Calculated properties

[DFT (PBE)] BeZnS2 (P3m1), +1.5% biaxial strain in the (0001) plane: lowest zone-center optical phonon frequency (negative if imaginary) = 112.8 1/cm, relative permittivity εr (electronic contribution, averaged over directions) = 5.505
[MACE-MPA-0 (machine-learned potential)] KLaHfSnO6 (F-43m, #216): average volume per atom = 13.8 A^3/atom
[PET-OMAD-S (machine-learned potential)] B2 RuGa: formation energy from the elements = -0.31 eV/atom; vs experimental value: formation enthalpy -70.8 kJ/mol (give or take 0.024, by direct synthesis calorimetry)
[HSE06@PBE] ordered Ge0.25Si0.75O2 (P2/m, #10): calculated smallest valence-to-conduction band gap at the same k-point = 5.516 eV
[DFT (PBE)] ordered Sn0.5Ge0.5N (Ima2, #46), (001) biaxial strain, ε = -1% (remark: doubtful: the differences between the cells may be largely numerical noise or rounding): effective mass of electrons = 0.27 m0
[DFT (PBE)] Heusler Co2MnSi: single-crystal elastic constant C12 = 172.7 GPa, single-crystal elastic constant C44 = 144.8 GPa, largest atomic spin magnetic moment = 2.896 Bohr magnetons, isotropic Poisson ratio (VRH) = 0.287, polycrystalline P-wave velocity = 7.000 km s⁻¹, vt (polycrystal) = 3.825 km s⁻¹; vs experimental value: ordered moment 3.57 μB (Heusler, for Mn)
[PBE+U] HfNF (F-43m, #216): average volume per atom = 11.6 A^3/atom
[DFT (PBEsol)] wurtzite AlSb (P63mc, #186), (10-10) biaxial strain, ε = +2%: calculated smallest valence-to-conduction band gap at the same k-point = 0.930 eV; vs experimental value: unstrained AlSb (cubic): smallest direct gap 2.3 eV (4.2 K, at the Γ point)
[PET-OMat-S (machine-learned potential)] RuCu2Al (Fm-3m, #225): average volume per atom = 13.0 A^3/atom
[DFT-LDA] ordered BiInSe1.5Te1.5 (Cm, #8) (remark: doubtful: it includes the strain energy of another functional's geometry): formation energy from the elements = -0.24 eV/atom
[DFT (PBE)] ordered CdS0.25Se0.25Te0.5 (Pm, #6), at p = 2 GPa: a-axis lattice constant = 7.243 angstrom, unit-cell parameter b = 4.415 angstrom, c-axis length = 7.646 angstrom, density ρ = 5.541 g/cm³, mean nearest-neighbour distance = 2.639 angstrom, minimum distance from Cd to its nearest neighbors = 2.537 angstrom
[DFT (PBEsol)] hexagonal NiSe (P63/mmc): average DOS within approximately ±0.2 eV of the Fermi level = 0.633 states/eV per atom
[DFT (PBE)] B2 RhAl, at p = 10 GPa: average volume per atom = 13.0 A^3/atom
[PET-OMat-S (machine-learned potential)] MnNbP2 (P-3m1) (remark: without LO-TO splitting): highest-frequency Γ mode without LO–TO splitting = 355 1/cm
[LAK] Rh5B4 (P63/mmc, #194), at p = 20 GPa: calculated bandgap = 0.00 eV
[vdW-DF-C09] Heusler LaAg2In, (110) biaxial strain, ε = +1.5%: average volume per atom = 22.9 A^3/atom; vs experimental value: unstrained LaAg2In (Fm-3m): volume 22.90 Å³/atom (diffraction)
[PET-OMat-S (machine-learned potential)] BiVSe4 (P21/m, #11), P21/m before relaxation: relative total energy (Cmcm phase taken as zero) = -8.19 meV per atom
[DFT (PBE)] TiSiC2 (Cm, #8), (001) biaxial strain, ε = +1.6%: calculated smallest valence-to-conduction band gap at the same k-point = 0.994 eV
[PBE+U] Na2MnFeO3 (P212121, #19): average volume per atom = 14.0 A^3/atom
[DFT (PBE)] Ni4Pt2Si3 (Amm2, #38): average volume per atom = 12.8 A^3/atom
[Stillinger-Weber (force field)] Hg2Zn2STe3 (Pm): bulk modulus = 57 GPa
[PW91] Co3NiSi8 (Pmmm), +3% uniaxial strain along [001], other dimensions held: average DOS within approximately ±0.4 eV of the Fermi level = 0.295 states/eV per atom
[DFT (PBE)] Ga3PAs2 (P3m1, #156): bulk modulus = 68 GPa
[DFT (PBEsol)] ThGa2 (I41/amd, #141), +1.6% biaxial strain parallel to (001), zero out-of-plane strain: calculated bandgap = 0.00 eV; vs experimental value: unstrained ThGa2 (Cc type, tetragonal, I41/amd): band gap 0 eV (a metal, no gap)
[rSCAN] NbWAl6 (Cmmm, #65) (remark: doubtful: it includes the strain energy of another functional's geometry): formation energy from the elements = -0.31 eV/atom
[revPBE] GeTiO4 (F-43m, #216): formation energy from the elements = -2.13 eV/atom
[SevenNet-0 (machine-learned potential)] K4HF3 (P4/mmm, #123) (remark: without LO-TO splitting): highest-frequency Γ mode without LO–TO splitting = 695 1/cm
[DFT (PBE)] SrPbSn2O6 (P4/mmm, #123) (remark: doubtful: it includes the strain energy of another functional's geometry): formation energy from the elements = -1.74 eV/atom
[r2SCAN meta-GGA] rock-salt SrSe (Fm-3m): static dielectric constant = 10.4; vs experimental value: static permittivity 8.5
[DFT (PBEsol)] YGaN2 (P-4m2), +1.5% uniaxial strain along [001]: calculated smallest valence-to-conduction band gap at the same k-point = 1.592 eV
[EAM (force field)] Ru: bulk modulus = 459 GPa; vs experimental value: bulk modulus 320.8 GPa (300 K)
[DFT (PBEsol)] Sr2ZrTiO6 (I4/m): density ρ = 5.340 g/cm³, mean nearest-neighbour distance = 2.099 angstrom, a-axis lattice constant = 5.619 angstrom, c-axis length = 8.085 angstrom, mean bond length between the Zr site and its 6 nearest neighbours = 2.078 angstrom